Benchmark for Fe3S4 (R-3m)

Lattice constant a: calculated: rVV10 3.271 Å | experiment: 3.47 Å (hR7, hexagonal axes)
Lattice constant c: calculated: rVV10 34.34 Å | experiment: 34.5 Å (hR7, hexagonal axes); 34.51 Å (trigonal R-3m)
Volume: calculated: rVV10 15.15 Å³/atom | experiment: 17.13 Å³/atom (diffraction)